Computed values

Compound & Space group & Case & Theory & Result & lab value \\
\hline
cubic strontium zirconate & - & - & DFT (r2SCAN) & cell volume per atom 14.3 Å³ per atom & SrZrO3 (Pnma): volume = 13.79 Å³/atom (diffraction) \\
HfTa & Cmmm & on the lattice of TiTa & PET-OMAD-S (machine-learned potential) & bulk modulus B 210 GPa & - \\
K$_{2}$SrH$_{2}$Br$_{2}$ & P4/mmm & on the lattice of K2CaH2Br2 & r²SCAN+D3(BJ) & average nearest-neighbor distance 2.759 Å; average nearest-neighbor distance at the 4-coordinate Sr site 2.255 Å & - \\
InSbTe3 & - & sheet, -0.75% biaxial strain in its plane & DFT-PBEsol & average nearest-neighbor distance 2.951 Å; geometric thickness (center to center of the outermost atoms) 7.123 Å; shortest In–neighbor distance in the first coordination shell 2.853 Å; maximum distance from In to its first-shell neighbors 3.111 Å & - \\